Calculated properties

MACE-MPA-0 (machine-learned potential) run on CdPbSi2O7 [C2] finished: formation energy = -2.1 eV per atom
PBEsol run on ordered Ga0.5Al0.5Sb [#160], +3.38% shear deformation between [1-100] and [11-20] (remark: without LO-TO splitting) finished: highest zone-center phonon frequency = 317 cm⁻¹
PBEsol run on HfO2 [#137], -2.4% uniaxial strain parallel to [001] finished: mean transverse strain = 0.283 %
rev-vdW-DF2 run on B6N5P [#155], at 4 gigapascals finished: change in volume = -8.710 %
PBEsol run on Ca2HfZrO6 [#87] finished: mean electron effective mass = 0.85 electron masses
r2SCAN run on zinc blende AlAs finished: formation energy = -0.6 eV per atom [observed: formation enthalpy = -116.32 kJ/mol, or -0.60279 eV/atom (298.15 K)]
MACE-MPA-0 (machine-learned potential) run on CrZnSSe [#8] (remark: not the ground state; doubtful) finished: formation energy = -0.5 eV per atom
PBE run on Cd3Mg3S5Te [#156], +4.5% shear deformation between [0001] and [1-100] finished: computed band gap = 0.3 eV
LDA run on ordered Sn0.25Si0.75O2 [#5], in the GeSi3O8 lattice finished: computed band gap = 3.1 eV
PBEsol run on Ti2IrCo2Al [#38] finished: volume = 13 Å³ per atom
r2SCAN run on WSi3O8 [C2] (remark: doubtful: a missing or small moment may come from starting with too little spin, or none) finished: hole mass (harmonic mean over directions) = 6.914 m_e
PET-OMat-S (machine-learned potential) run on Ru4PdNi3Si4 [#6] finished: shear modulus (Hill average) = 78.51 GPa, Young's modulus (Hill average) = 209.6 GPa, Poisson's ratio (Hill average) = 0.335, longitudinal speed of sound in a polycrystal = 6.009 km/s, transverse speed of sound in a polycrystal = 2.995 km/s, elastic Debye temperature = 429.6 K
PET-OMat-S (machine-learned potential) run on BaSrHfTiO6 [#216], (110) biaxial strain, ε = +1.2% finished: energy relative to the unstrained cell = 3.656 meV/atom, mean in-plane stress, positive in tension = 3.330 GPa
PBE run on Hf3ZrS4Se4 [P3m1], +0.8% biaxial strain in the (0001) plane finished: computed smallest direct gap = 0.756 eV
revPBE run on GeSb2Se4, sheet (remark: doubtful) finished: ionization potential = 5.6 eV
r2SCAN run on LaIn3 [#221] finished: lattice constant a = 4.767 Å, density = 7.409 g/cm³, mean distance to the nearest neighbour = 3.371 Å [observed: a = 4.732 Å]